Computed values

revTPSS gives Ag4AsI in I4/mmm a theoretical VBM–CBM gap of 0.0 eV.

PBE0 gives gallium aluminum nitride (GaAlN2) in P3m1 a theoretical VBM–CBM gap of 4.7 eV.

PBE predicts that CuPt-ordered Ga2PAs (cell parameters taken from Al2PAs) has a theoretical VBM–CBM gap of 0.8 eV. Measurements on unstrained GaP0.5As0.5 (alloy, F-43m) find a band gap of 2.05 eV.

HSE06 predicts that Si3GeC2 in Cc (+2.4% biaxial strain in the (001) plane) has a theoretical VBM–CBM gap of 0.9 eV.

PBE0 predicts that Bi1 Na1 O6 Ti1 Zr1 in Cm has a theoretical VBM–CBM gap of 5.1 eV.

LDA predicts that calcium tungsten nitride (Ca2WN2) in C2/m has a theoretical VBM–CBM gap of 0.0 eV.

PBE+D3(BJ) gives Cs2Sn2Cl3I3 in Pmmm a theoretical VBM–CBM gap of 0.3 eV.

PBE gives H3 O3 Y1 in P6_3/m (cell parameters taken from PrH3O3) a theoretical VBM–CBM gap of 3.5 eV.

HSE06@PBE predicts that gallium aluminum nitride (Ga2AlN3) in Imm2 (+2% strain along [010], no Poisson relaxation) has a theoretical VBM–CBM gap of 3.6 eV. In experiments on Ga2AlN3 (alloy, P63mc), the band gap is 4.09 eV (film, photoluminescence peak).

vdW-DF-cx gives Zr2PbSiO8 in I-4m2 a theoretical VBM–CBM gap of 2.2 eV.

PBEsol gives ZrO2 in P42/nmc (-1.5% biaxial strain in the (001) plane) a theoretical VBM–CBM gap of 4.1 eV. Experiment gives unstrained ZrO2 (tetragonal, P42/nmc) a band gap of 5.8 eV.

r2SCAN predicts that MoSSe in P-3m1 (+1.5% uniaxial strain along [0001]) has a theoretical VBM–CBM gap of 0.8 eV. Measurements on MoSSe (P3m1) find an optical gap of 1.78 eV (film, 1 layer, 0 K, photoluminescence of the neutral exciton).

PBEsol gives Ge1 N4 Sn2 in P2_1/m a theoretical VBM–CBM gap of 0.5 eV.

GW (G0W0@PBE) gives rutile-type MgF2 (biaxial ε_∥ = +3%, (001) plane) a theoretical VBM–CBM gap of 10.9 eV. Experimentally, unstrained MgF2 (P42/mnm) has a band gap of 12.2 eV.

PBEsol predicts that rock-salt AgCl in Fm-3m has a theoretical VBM–CBM gap of 0.7 eV. As measured, it has a band gap of 3.2 eV (rock-salt, 300 K, indirect).

HSE06@PBE predicts that Sb4S3Se3 in Pmc21 (+3.6% uniaxial strain along [001]) (remark: doubtful: the step to a band edge, which was taken from another method's bands, may not hold here) has a theoretical VBM–CBM gap of 1.3 eV. In experiments on Sb4S3Se3 (alloy, Pnma), the band gap is 1.33 eV (nanostructure, optical absorption).

GFN1-xTB (tight binding) predicts that a sheet of WSe2 (-1% biaxial strain in its plane) has a theoretical VBM–CBM gap of 2.1 eV.

HSE06 gives O4 Si1 Ti1 in Cmmm (biaxial ε_∥ = -1%, (001) plane) a theoretical VBM–CBM gap of 2.7 eV.

GW (G0W0@PBE) gives F1 O2 Ta1 in P4/mmm (under uniaxial strain of -3.6% in the [001] direction) a theoretical VBM–CBM gap of 3.1 eV. In the lab, unstrained F1 O2 Ta1 (perovskite-type with empty A site, Pm-3m) shows a band gap of 4.1 eV (powder, diffuse reflectance).

optB88-vdW predicts that Hg2 S1 Te1 in Ima2 has a theoretical VBM–CBM gap of 0.0 eV.

PBE predicts that Cl3 P3 Sb4 in Cm has a theoretical VBM–CBM gap of 0.0 eV.

r2SCAN predicts that Ge1 Si1 in R3m ((0001) in-plane biaxial strain of +1%, no out-of-plane cell relaxation) has a theoretical VBM–CBM gap of 0.6 eV. Experimentally, Si0.5Ge0.5 (alloy, amorphous) has an optical gap of 1.43 eV (film, hydrogenated a-Si,Ge:H, about 50 at.% Ge, magnetron sputtered, Tauc plot).

HSE06 gives scandium tantalum oxide (ScTaO4) in P-4m2 (at 3 GPa) a theoretical VBM–CBM gap of 4.1 eV.

HSE06 predicts that stannite Cu2CdSnSe4 in I-42m has a theoretical VBM–CBM gap of 0.6 eV. As measured, it has a band gap of 0.89 eV (tetragonal).